First-principles data

C2N2 [Pbca], +1% biaxial strain in the (001) plane by PET-OMat-S+D3(BJ) (machine-learned potential) => volume per atom 18.2 Å³/atom
Ru2Nb2C3 [#12], -1% (010) biaxial strain by PBEsol => volume per atom 11.5 Å³/atom
CdAlBr5 [#71] by r²SCAN => volume per atom 30.3 Å³/atom
Au3Si [#221] by rev-vdW-DF2 => volume per atom 17.2 Å³/atom
Cu4AlInS6 [#8], -1% [001] uniaxial strain by CHGNet 0.3.0 (machine-learned potential) => volume per atom 19.3 Å³/atom
SrO3 [#113] by PBEsol => volume per atom 12.2 Å³/atom
CH3Cl [#14] by LDA => volume per atom 10.6 Å³/atom
CoRhAs2 [#26] by HSE06 => volume per atom 14.1 Å³/atom
CrZn12 [#204] by r²SCAN (remark: not the ground state; doubtful) => volume per atom 15.0 Å³/atom
MoRu2Ni [#123] by PBEsol => volume per atom 13.0 Å³/atom
Mg2SiO4 [#164], -0.8% (0001) biaxial strain by r²SCAN => volume per atom 10.2 Å³/atom [expt.: unstrained Mg2SiO4 (Pnma): volume = 10.37 Å³/atom (295 K, diffraction)]
CsCl-type VRu, +2.4% [111] uniaxial strain by SCAN => volume per atom 13.2 Å³/atom [expt.: unstrained VRu (Pm-3m): volume = 13.37 Å³/atom (diffraction)]